DFT results

In2PBi [R3m]; DFT (PBEsol); E_f: 0.01 eV atom⁻¹
L21 TiNi2In; r2SCAN+rVV10 (remark: doubtful: it includes the strain energy of another functional's geometry); E_f: -0.39 eV atom⁻¹; vs experiment: formation enthalpy = -114 kJ/mol (298 K, direct reaction calorimetry)
Rh4Fe [I4/m]; MACE-MPA-0 (machine-learned potential) (remark: not the ground state); E_f: -0.02 eV atom⁻¹
V2ZnN [P63/mmc]; DFT (PBEsol); electrical resistivity at 300 K: 28.7 uOhm cm